DFT results

PBEsol gives monoclinic HfWO₅ in No. 6 an atomic volume of 13.6 Å³ per atom. LDA gives hexagonal WMo₃Se₈ in No. 187 (strained +1.5% in shear between [0001] and [11-20]) a calculated band gap E_g of 0.68 eV. PBE predicts that L10 FePd in No. 123 (pressurized to 10 GPa) has an atomic volume of 13.2 Å³ per atom. PBE predicts that monoclinic Zr₄Bi₅P₃ in No. 6 (remark: doubtful: it includes the strain energy of another functional's geometry) has a formation enthalpy of -0.47 eV/atom. PBE gives hexagonal IrAl₃ in No. 187 (remark: doubtful: it includes the strain energy of another functional's geometry) a relative total energy (Pmm2 phase taken as zero) of 150.2 meV atom⁻¹. PBE predicts that monoclinic InGa₃Al₂N₆ in No. 8 (+1% biaxial strain parallel to (001)) has an effective mass of electrons of 0.18 m_e. r2SCAN gives LiNbO3-type NiTiO₃ (+1% biaxial strain parallel to (0001)) a lattice parameter along the a axis of 5.055 Å, a c-axis lattice parameter of 13.71 Å, a mass density of 5.076 g cm⁻³, a ⟨d_NN⟩ of 1.903 Å, a minimum distance from O to its nearest neighbors of 1.868 Å and a largest O–ligand distance in the first coordination shell of 2.135 Å. Measurements on NiTiO3 (R3c) find a = 5.021, c = 13.84 Å (film, high-resolution X-ray diffraction). Measurements on unstrained NiTiO3 (R-3) find a density of 5.08 g/cm³. PBEsol gives trigonal MoNiP₂ in No. 164 (+1.6% biaxial strain parallel to (0001)) a lattice parameter along the a axis of 3.363 Å, a c-axis lattice parameter of 5.464 Å, a mass density of 6.723 g cm⁻³, a ⟨d_NN⟩ of 2.327 Å, a minimum distance from Ni to its nearest neighbors of 2.275 Å and a largest Ni–ligand distance in the first coordination shell of 2.275 Å. HSE06@PBE predicts that orthorhombic GeSi₂O₆ in No. 21 (+1.5% strain applied along the [001] axis) has a calculated band gap E_g of 6.67 eV. Stillinger-Weber (force field) gives orthorhombic Zn₄SSe₂Te in No. 39 an isotropic shear modulus μ (Hill approximation) of 33.44 GPa, a VRH-averaged elastic modulus E of 87.50 GPa, a highest zone-center phonon frequency of the computed cell of 426.1 1/cm and a ΔE relative to the I-4 configuration of 0.823 meV atom⁻¹. LAK gives monoclinic Al₂B₃N₅ in No. 8 a calculated lowest direct band-gap energy E_dir of 3.830 eV. PBEsol gives orthorhombic TaNbSe₅ in No. 25 a formation enthalpy of -0.38 eV/atom. PBE predicts that calcite CaCO3 in R-3c (+1.5% shear strain between [1-100] and [0001]) (remark: doubtful) has an effective mass of electrons of 1.81 m_e. PW91 gives orthorhombic FeCoPtNi in No. 47 an atomic volume of 12.5 Å³ per atom. PBE predicts that monoclinic TbNi₂B₂ in No. 15 has an atomic volume of 12.2 Å³ per atom. In experiments on it, the volume is 12.12 Å³/atom (diffraction). SevenNet-l3i5 (machine-learned potential) gives rhombohedral ScAlCO in No. 166 an atomic volume of 11.8 Å³ per atom. When ScAlCO (R-3m) is measured, the volume is 11.55 Å³/atom (293 K, diffraction). HSEsol gives trigonal Ge₂Sc₂Te₅ in No. 164 a calculated band gap E_g of 1.10 eV. optB86b-vdW gives tetragonal CdTiO₂S in No. 123 an atomic volume of 14.7 Å³ per atom. SevenNet-0 (machine-learned potential) predicts that tetragonal Cu₂ZnSnS₄ in No. 82 has an atomic volume of 20.4 Å³ per atom. In the lab, it shows a volume of 20.02 Å³/atom (293 K, diffraction). HSE06 gives trigonal SnSi₅ in No. 156 (-1.2% biaxial strain parallel to (0001)) a calculated lowest direct band-gap energy E_dir of 1.186 eV. PBE predicts that LiAg2 in Fd-3m (+2% biaxial strain in the (001) plane) has an atomic volume of 20.1 Å³ per atom. revPBE predicts that tetragonal Sr₂TiPbO₆ in No. 123 (remark: doubtful: the gap is so narrow that the bands may be inverted) has a reciprocal of the direction-averaged inverse hole effective mass of 0.550 m_e. SevenNet-l3i5 (machine-learned potential) gives cubic BaSrHf₂O₆ in No. 225 an atomic volume of 14.5 Å³ per atom. PBEsol predicts that La2FeAlO6 in R-3 (-3% uniaxial strain along [0001]) has a magnetization M of 0.10 μB per atom. optB88-vdW gives tetragonal NaH₂N in No. 138 a formation enthalpy of -0.52 eV/atom. Experimentally, NaH2N (Fddd) has a formation enthalpy of -123.8 kJ/mol (powder, 298.15 K, National Bureau of Standards selected thermochemical value). mBJ predicts that InGa2AlO6 in R3 (+2% uniaxial strain along [0001]) has a calculated band gap E_g of 4.25 eV. PBE gives cubic CaCl₂ in No. 225 an atomic volume of 25.5 Å³ per atom. Experiment gives CaCl2 (Pnnm) a volume of 28.09 Å³/atom (diffraction). PET-OMat-S (machine-learned potential) gives hexagonal CoSe in No. 194 (remark: without LO-TO splitting) a top zone-centre optical mode of 223 1/cm. MACE-MPA-0 (machine-learned potential) gives trigonal TaGeSi in No. 153 (ε_biax = +2% in the (11-20) plane, all other strains zero) an elastic strain energy of 18.51 meV atom⁻¹ and a mean biaxial stress (tension positive) of 9.139 GPa. PBE predicts that hexagonal K3Bi in P63/mmc (on the lattice of K3Sb) has a min. optical phonon freq. at Γ (imag. as negative) of 28.64 1/cm. PBE gives rhombohedral InGaSbAs in No. 160 (remark: without LO-TO splitting) a top zone-centre optical mode of 207 1/cm. LDA predicts that orthorhombic In₃GaP₄ in No. 38 (+1.5% biaxial strain parallel to (001)) has an atomic volume of 23.9 Å³ per atom.